Calculated properties

NaCl-type scandium arsenide
functional: r2SCAN
resistivity at 300 K: 18.0 μΩ cm
expt.: resistivity 219 μΩ cm (powder, 300 K, four-lead)